First-principles data

B3Ca3O14Si2Ta (No. 150) by r2SCAN -> magnetic moment per atom 0.0 μB/atom
Mg2NNaZr2 (No. 164) by r2SCAN -> density ρ 3.53 g cm⁻³, energy relative to the most stable decomposition products 59 meV per atom, energy of cohesion 4.08 eV per atom, density of states at the Fermi level 0.29 per eV per atom
Ga16SbY7 (No. 8), (11-1) surface by r2SCAN -> surface formation energy 0.9 J m⁻²
strontium thioaluminate (No. 97) by r2SCAN -> V/N 24 A^3/atom
CsN4O2Pa3 (No. 164), (0001) surface by r2SCAN+rVV10 -> surface formation energy 0.6 J m⁻²
Cu4ErPd (No. 216) by r2SCAN (remark: 4f moments left out) -> magnetic moment per atom 0.0 μB/atom
Ag2AlCdCsS4 (No. 13), (100) surface by r2SCAN+rVV10 (remark: may be polar) -> surface formation energy 0.4 J m⁻²
titanium dioxide (No. 12) by PBEsol -> computed direct gap E_g^dir 2.47 eV [experiment: TiO2 (anatase, I41/amd): smallest direct gap = 3.98 eV (experiment quoted from earlier work)]